According to DFT-PBEsol, Ni2Pt2SiGe3 [Pm, #6] (-2% biaxial strain in the (001) plane) has a cell parameter a of 5.330 angstrom, a unit-cell edge length b of 3.486 angstrom, a c-axis length of 6.086 angstrom, a ρ_calc of 11.07 g/cm3, an average nearest-neighbor distance ⟨d_NN⟩ of 2.355 angstrom and a minimum first-shell distance around Ni of 2.256 angstrom.
At the DFT-PBEsol level, Pb4SeTe3 [R3m, #160] shows a ΔH_f of -0.2 eV atom⁻¹.
At the DFT (LDA) level, HgSnSe2 [P4/mmm, #123] (at 1.5 GPa) shows a volume per atom of 23 A^3/atom.
According to DFT-PBE, cubic HfO2 [Fm-3m] has a volume per atom of 11 A^3/atom. Experiment gives it a volume of 11.15 Å³/atom (diffraction).